Q: What does rVV10 give for I2Se2Sn3 in C2/m (in the Sn3S2I2 lattice) (remark: without LO-TO splitting)?
A: The ω_max(Γ) is 155 cm⁻¹.

Q: What does DFT (r2SCAN) give for cubic Hf3N4 ([110] axis strained by +3%, remaining dimensions unchanged) (remark: without LO-TO splitting)?
A: The ω_max(Γ) is 695 cm⁻¹.

In experiments on unstrained Sb2SnTe4 (R-3m), the highest zone-centre phonon is 160.9 cm⁻¹ (Raman scattering).
Task: estimate the r²SCAN+rVV10 result for Sb2SnTe4 in R-3m ((0001)-plane biaxial strain: -1.2%) (remark: without LO-TO splitting).
Answer: ω_max(Γ) 173 cm⁻¹

Q: What does DFT-PBEsol give for Ge5SiW3 in C2 (shear strain of +3.6% between the [001] and [010] directions) (remark: without LO-TO splitting)?
A: The ω_max(Γ) is 354 cm⁻¹.

As measured, GeMgO3 (R-3) has a highest zone-centre phonon of 722 cm⁻¹ (powder, Raman and infrared spectroscopy).
Task: estimate the DFT (LDA) result for GeMgO3 in R32 (remark: without LO-TO splitting).
Answer: ω_max(Γ) 721 cm⁻¹

Q: What does DFT-PBEsol give for AlGa3N3P in P3m1 (remark: without LO-TO splitting)?
A: The ω_max(Γ) is 709 cm⁻¹.

Task: estimate the DFT (r2SCAN) result for Rb2Ca2SbBi in P4mm (-1.5% uniaxial strain along [100]) (remark: without LO-TO splitting).
Answer: ω_max(Γ) 198 cm⁻¹

Task: estimate the DFT (r2SCAN) result for Mo2O8Zr in C2/c ([100] axis strained by +2%, remaining dimensions unchanged) (remark: without LO-TO splitting).
Answer: ω_max(Γ) 1022 cm⁻¹

Task: estimate the hybrid DFT (HSE06) result for V6N in P-31m (remark: without LO-TO splitting).
Answer: ω_max(Γ) 691 cm⁻¹

Task: estimate the hybrid DFT (HSE06) result for AlCuSr2 in R3m (remark: without LO-TO splitting).
Answer: ω_max(Γ) 236 cm⁻¹

Task: estimate the DFT-PBEsol result for O6Sr3Y2 in I4/mmm (in the Sr3Sc2O6 lattice) (remark: without LO-TO splitting).
Answer: ω_max(Γ) 684 cm⁻¹

Q: What does DFT (r2SCAN) give for In5P4Sb in I-4m2 ((001)-plane biaxial strain: -2%) (remark: without LO-TO splitting)?
A: The ω_max(Γ) is 332 cm⁻¹.

Task: estimate the DFT-PBEsol result for NbPt2Ag in P4/mmm (remark: without LO-TO splitting).
Answer: ω_max(Γ) 225 cm⁻¹

Task: estimate the DFT-PBEsol result for CsI6In2La in R3 ((0001)-plane biaxial strain: -0.8%) (remark: without LO-TO splitting).
Answer: ω_max(Γ) 131 cm⁻¹

Q: What does DFT-PBEsol give for BaInZn3 in I4mm (remark: without LO-TO splitting)?
A: The ω_max(Γ) is 159 cm⁻¹.

Q: What does DFT-PBEsol give for SeSr2Te in R-3m (remark: without LO-TO splitting)?
A: The ω_max(Γ) is 157 cm⁻¹.

In the lab, CuGaSe2 (chalcopyrite, I-42d) shows a highest zone-centre phonon of 273 cm⁻¹ (single crystal, E mode, Raman).
Q: What does SevenNet-l3i5 (machine-learned potential) give for CuAu-ordered CuGaSe2 (remark: without LO-TO splitting)?
A: The ω_max(Γ) is 242 cm⁻¹.

Q: What does DFT-PBEsol give for CsRbS in P42/mmc (remark: without LO-TO splitting)?
A: The ω_max(Γ) is 176 cm⁻¹.

Task: estimate the DFT (r2SCAN) result for MoO8V2 in Cmm2 (under uniaxial strain of +1% in the [100] direction) (remark: without LO-TO splitting).
Answer: ω_max(Γ) 1003 cm⁻¹

In experiments on RbBrF6 (R-3), the highest zone-centre phonon is 564 cm⁻¹ (powder, Raman spectroscopy at room temperature).
Q: What does DFT-PBEsol give for RbBrF6 in R-3m (remark: without LO-TO splitting)?
A: The ω_max(Γ) is 556 cm⁻¹.

Q: What does DFT-PBEsol give for CdHgMg2Te4 in I-4 (remark: without LO-TO splitting)?
A: The ω_max(Γ) is 254 cm⁻¹.

When BiTe (P-3m1) is measured, the highest zone-centre phonon is 128 cm⁻¹ (film, Raman at room temperature).
Q: What does DFT (r2SCAN) give for BiTe in Fm-3m (in the InTe lattice) (remark: without LO-TO splitting)?
A: The ω_max(Γ) is 132 cm⁻¹.

Task: estimate the DFT-PBEsol result for Nd2CuO4-type La2O4Pd (in the La2CuO4 lattice) (remark: without LO-TO splitting).
Answer: ω_max(Γ) 645 cm⁻¹

Task: estimate the HSEsol result for Al3La2Pt in R-3m (remark: without LO-TO splitting).
Answer: ω_max(Γ) 316 cm⁻¹